DFT results

Q: What does N12-SX give for the (010) facet of potassium ruthenium oxide (KRuO3) in #14 (film thickness 8.2 Å) (remark: doubtful: the cells may be in different spin or electronic states, so their differences needn't come from the stated change)?
A: The computed energy gap is 2.30 eV.

Q: What does hybrid DFT (HSE06) give for Cd6S2Se3Te(10-10) in #157 (film thickness 12.9 Å)?
A: The computed energy gap is 2.24 eV.

Task: estimate the DFT-PBEsol result for strontium ruthenium oxide (SrRuO3) in #194.
Answer: computed energy gap 0.00 eV
Experimentally, SrRuO3 (Pnma) has a band gap of 0 eV (a metal, no gap).

Task: estimate the optB86b-vdW result for the (101) facet of palladium silicide (Pd4Si) in #125 (film thickness 9.1 Å).
Answer: computed energy gap 0.00 eV

Q: What does DFT (r2SCAN) give for VPd11 in Cmmm?
A: The computed energy gap is 0.00 eV.

Q: What does DFT-PBEsol give for Cd4S3Te(11-20) in #160 (film thickness 6.3 Å)?
A: The computed energy gap is 1.59 eV.

Task: estimate the PBEsol+DMFT result for the (010) facet of titanium vanadium oxide (TiVO4) in #44 (film thickness 3.8 Å).
Answer: computed energy gap 0.00 eV

Q: What does hybrid DFT (HSE06) give for the (010) facet of CrRh2 intermetallic in #63 (film thickness 13.7 Å)?
A: The computed energy gap is 0.00 eV.

Task: estimate the DFT (r2SCAN) result for a (001)-cut slab of Ta2W3 intermetallic (approx. thickness: 8 Å, orientation: {100} (parent cubic basis)).
Answer: computed energy gap 0.00 eV

Q: What does r²SCAN+D4 give for the (001) surface of Li2O in P42/mnm (13.8 Å film)?
A: The computed energy gap is 3.71 eV.
Experimentally, bulk Li2O (Fm-3m) has a band gap of 8.0 eV (single crystal).

Task: estimate the PBEsol+DMFT result for CsMoO3 in P21/m.
Answer: computed energy gap 1.16 eV

Task: estimate the mBEEF result for the (100) surface of ScRu2Ga2 in P4/mbm (14.1 Å film).
Answer: computed energy gap 0.00 eV

Q: What does DFT (r2SCAN) give for the (110) facet of tantalum niobium carbide (Ta4Nb2C5) in #12 (film thickness 13.5 Å)?
A: The computed energy gap is 0.00 eV.

Task: estimate the HSE06+D3 result for a sheet of Re2SSe3 in P-1 (3 layers).
Answer: computed energy gap 1.84 eV

Q: What does DFT (r2SCAN) give for indium gallium arsenide (In4GaAs5) in #8 (remark: doubtful: the gap is so narrow that the bands may be crossed or inverted)?
A: The computed energy gap is 0.14 eV.
Experimentally, In0.8Ga0.2As (alloy, zinc blende, F-43m) has a band gap of 0.56 eV (film, 77 K, photoluminescence).

Q: What does DSH give for AlGaMgSe3Te in #1?
A: The computed energy gap is 3.15 eV.

Task: estimate the OFR2 result for the (110) facet of AuAgIn intermetallic in #107 (film thickness 11.2 Å).
Answer: computed energy gap 0.00 eV

Task: estimate the PBEsol+DMFT result for iron cobalt silicide (Fe5Co6Si) in #71.
Answer: computed energy gap 0.00 eV

Q: What does optB88-vdW give for YRh2Zn4 intermetallic in #136?
A: The computed energy gap is 0.00 eV.

Task: estimate the optPBE-vdW result for Ca3PdNi in P21/m.
Answer: computed energy gap 0.00 eV

Q: What does DFT (LDA) give for monoclinic Cu2SiS3(010) in #9 (film thickness 11.0 Å)?
A: The computed energy gap is 0.70 eV.
Measurements on bulk Cu2SiS3 (Cc) find a band gap of 2.56 eV (powder).

Q: What does HSE12 give for the (100) facet of potassium iron silver fluoride (KFeAgF6) in #5 (film thickness 8.8 Å)?
A: The computed energy gap is 2.95 eV.

Task: estimate the hybrid DFT (HSE06) result for the (11-20) facet of rubidium lithium indium chloride (RbLi2InCl6) in #148 (film thickness 12.7 Å).
Answer: computed energy gap 4.77 eV

Q: What does vdW-DF give for FeLuNO in #123?
A: The computed energy gap is 0.00 eV.